Computed values

Task: estimate the HSE06 hybrid DFT result for the (100) surface plane of MgNa2Se4Sn (space group I-4) (6.9 Å thick layer).
Answer: calculated direct gap Eg,dir 2.758 eV

Task: estimate the HSE06 hybrid DFT result for the (11-20) surface plane of Br6GeRbSc (space group P312) (7.0 Å thick layer).
Answer: calculated direct gap Eg,dir 4.024 eV

Task: estimate the DFT (PBEsol) result for the (110) surface of MoGeO4 (space group I41md) (4.5 Å film).
Answer: calculated direct gap Eg,dir 1.884 eV

Q: What does r²SCAN+rVV10+SOC give for the (010) surface plane of CdMg5S6 (space group C2/m) (5.5 Å thick layer)?
A: The calculated direct gap Eg,dir is 0.842 eV.

Experiment gives bulk SnGeS3 (P21/c) a band gap of 2.23 eV.
Q: What does HSE06@PBE give for a sheet of SnGeS3 (space group P21/c) (2 layers)?
A: The calculated direct gap Eg,dir is 2.382 eV.

Q: What does HISS+SOC give for the (010) surface of SnPtO4 (space group Cmmm) (9.9 Å film)?
A: The calculated direct gap Eg,dir is 1.398 eV.

Q: What does DFT (PBEsol) give for the (010) surface plane of CdCl2OPb (space group P2_1/c) (6.0 Å thick layer)?
A: The calculated direct gap Eg,dir is 3.511 eV.

Task: estimate the DFT-LDA result for the (11-20) surface of Sc4C2SSe (space group P-6m2) (8.6 Å film).
Answer: calculated direct gap Eg,dir 0.392 eV

Q: What does HSE06@PBE give for the (101) surface plane of Ge2Si (space group I4_1/amd) (film thickness: 3.9 Å, termination: H)?
A: The calculated direct gap Eg,dir is 2.903 eV.

Q: What does HSE06 hybrid DFT give for a (11-20) thin film of BaCdOS (thickness t ≈ 8 Å (ordered-cell indices), Pb substitution at the outermost Ba sites)?
A: The calculated direct gap Eg,dir is 3.500 eV.

Task: estimate the HSEsol result for the (110) surface plane of ordered Si0.5Sn0.5 (space group Pnnm) (film thickness: 9.8 Å, termination: H).
Answer: calculated direct gap Eg,dir 1.710 eV

Q: What does r²SCAN+D3(BJ) give for the (100) surface plane of CsKS (space group P4/nmm) (15.1 Å thick layer)?
A: The calculated direct gap Eg,dir is 2.293 eV.

Task: estimate the DFT (PBEsol) result for the (100) surface plane of Al3AsSb2 (space group I-4m2) (8.5 Å thick layer).
Answer: calculated direct gap Eg,dir 0.990 eV

Task: estimate the DFT (PBEsol) result for the (11-20) surface plane of BaBiLi (space group P6_3/mmc) (5.0 Å thick layer).
Answer: calculated direct gap Eg,dir 0.499 eV

Task: estimate the HSE06 hybrid DFT result for the (010) surface of CsMgInAs2 (space group C2/m) (8.8 Å film).
Answer: calculated direct gap Eg,dir 1.179 eV

Task: estimate the HISS+SOC result for the (11-20) surface plane of As2O6Ra (space group P-31m) (9.9 Å thick layer).
Answer: calculated direct gap Eg,dir 5.817 eV